Cd4S2SeTe [I-4] by PET-MAD-S 1.6 (machine-learned potential) → atomic volume 28.5 Å^3/atom
LaRuGeN [P4/nmm, tetragonal] by hybrid DFT (HSE06) → min. optical phonon freq. at Γ (imag. as negative) 60.19 cm^-1
Ba4Cu3Au [P-6m2, hexagonal] by DFT (r2SCAN) → atomic volume 37.2 Å^3/atom
ZnSiN2 [P3m1], -0.75% uniaxial strain along [11-20] by DFT (PBEsol) → min. optical phonon freq. at Γ (imag. as negative) 161.3 cm^-1
Ti10CdIn [C2/m, monoclinic] by SCAN (remark: doubtful: it includes the strain energy of another functional's geometry) → heat of formation -0.09 eV atom⁻¹
Rh2Ge [P-62m, hexagonal] by DFT (LDA) → near-Fermi-level density of states (DOS, window half-width ≈ 0.2 eV) 0.882 states/eV per atom
V2MoCr [Fm-3m, cubic], -0.75% [110] uniaxial strain by DFT (PBEsol) → near-Fermi-level density of states (DOS, window half-width ≈ 0.2 eV) 0.797 states/eV per atom, mean Fermi velocity ⟨vF⟩ 5.347 10⁵ m/s
BaNiSn3 [I4mm], -1% biaxial strain in the (001) plane by r²SCAN+SOC → near-Fermi-level density of states (DOS, window half-width ≈ 0.2 eV) 0.339 states/eV per atom, ΔE vs. the undeformed cell 1.888 meV/atom, average in-plane normal stress (+ tensile, − compressive) -1.256 GPa
MgCuAs [P6_3/mmc, hexagonal] by DFT (r2SCAN) → near-Fermi-level density of states (DOS, window half-width ≈ 0.2 eV) 0.048 states/eV per atom
NaLi3Zr2Se6 [C2, monoclinic] by DFT (r2SCAN) → atomic volume 21.6 Å^3/atom
SrPb4Se4S [Immm, orthorhombic] by GAM → heat of formation -0.71 eV atom⁻¹
La2Cr2O3Se2 [I4/mmm, tetragonal] by DFT (r2SCAN) (remark: not the ground state) → net magnetic moment μ 0.89 μB/atom
La2InSn [P4/mmm] by PET-MAD-S 1.6 (machine-learned potential) → atomic volume 30.4 Å^3/atom
Pd5ZnAs [P4/mmm, tetragonal], with the lattice vectors of Pd5ZnP by DFT (LDA) → near-Fermi-level density of states (DOS, window half-width ≈ 0.2 eV) 0.386 states/eV per atom
NbWSiC3 [P3m1, trigonal], (10-10) biaxial strain, ε = -0.8% by hybrid DFT (HSE06) → near-Fermi-level density of states (DOS, window half-width ≈ 0.2 eV) 0.288 states/eV per atom, ΔE vs. the undeformed cell 2.442 meV/atom, average in-plane normal stress (+ tensile, − compressive) -3.969 GPa
Hf2ZrGa3 [Cmmm, orthorhombic] by MACE-MPA-0 (machine-learned potential) → atomic volume 18.5 Å^3/atom
Cd3HgZn2Se6 [Cm, monoclinic] by Stillinger-Weber (force field) → isotropic shear modulus μ (Hill approximation) 28.26 GPa, Hill Young's modulus EH 72.86 GPa, ω_max(Γ) of the simulation cell 312.7 cm^-1, VRH Poisson's ratio 0.289, polycrystalline longitudinal elastic wave velocity vl 3.959 km s⁻¹, speed of sound (shear waves, polycrystal) 2.156 km s⁻¹
RbMgAs [P4/nmm, tetragonal] by DFT (r2SCAN) (remark: without LO-TO splitting) → highest phonon wavenumber at q = 0 (without LO–TO splitting) 294 cm^-1
Mg4PdAg2 [R-3m, rhombohedral] by LDA (VWN) → near-Fermi-level density of states (DOS, window half-width ≈ 0.2 eV) 0.376 states/eV per atom
GaAl3N3As [P3m1, trigonal], (0001) biaxial strain, ε = -1.6% by DFT (r2SCAN) → min. optical phonon freq. at Γ (imag. as negative) 69.94 cm^-1
Pb3Sn3S4Se2 [P3m1], +2% uniaxial strain along [0001] by DFT (PBEsol) → min. optical phonon freq. at Γ (imag. as negative) 30.35 cm^-1
alpha-As2Te3 [C2/m], -4.5% uniaxial strain along [001] by DFT (LDA) → theoretical smallest direct gap 0.324 eV; vs observed: unstrained As2Te3 (C2/m): band gap 1.0 eV (298 K)
SnSeS4 [P2/m, monoclinic], under an applied pressure of 4 GPa by r²SCAN+rVV10 → largest Sn–ligand distance in the first coordination shell 2.543 Å, relative change in volume ΔV/V0 -9.134 %
La2PdCuGe2 [P-6m2, hexagonal], +1.6% [1-100] uniaxial strain by DFT (r2SCAN) → near-Fermi-level density of states (DOS, window half-width ≈ 0.2 eV) 0.536 states/eV per atom, ΔE vs. the undeformed cell 2.098 meV/atom, uniaxial stress σ (positive in tension) 1.719 GPa
Hf2ZrN [Cmmm, orthorhombic], +2.4% [010] uniaxial strain by MACE-MPA-0 (machine-learned potential) → min. optical phonon freq. at Γ (imag. as negative) 75.96 cm^-1
Mg2PbGeP2As2 [C2] by DFT (PBEsol) → CBM effective mass 0.07 m_e
CoPt [Pmma, orthorhombic] by hybrid DFT (HSE06) (remark: not the ground state) → heat of formation -0.49 eV atom⁻¹; vs observed: CoPt (P4/mmm): formation enthalpy -26.8 kJ/mol (ordered)
Mg2CdZnSe4 [Cm, monoclinic], (001) biaxial strain, ε = -1.6% by DFT (r2SCAN) (remark: without LO-TO splitting) → highest phonon wavenumber at q = 0 (without LO–TO splitting) 308 cm^-1
zinc cyanamide [R-3m, rhombohedral], -2.4% biaxial strain parallel to (11-20), zero out-of-plane strain by DFT (PBEsol) → theoretical Eg 2.00 eV; vs observed: unstrained ZnCN2 (I-42d): band gap 4.32 eV (indirect gap)
BaYSb [P4/nmm, tetragonal] by PET-OMat-S (machine-learned potential) → atomic volume 36.6 Å^3/atom
Al3In3P4As2 [P3m1] by DFT (r2SCAN) → mass density 4.061 g/cm3, ⟨dNN⟩ 2.447 Å, lattice parameter a 4.064 Å, lattice constant c 19.98 Å, mean distance d_avg of the 4 nearest atoms from the In site 2.547 Å
NaAgGa2O4 [R-3m], 1 + 1 superlattice by hybrid DFT (HSE06) → CBM effective mass 0.36 m_e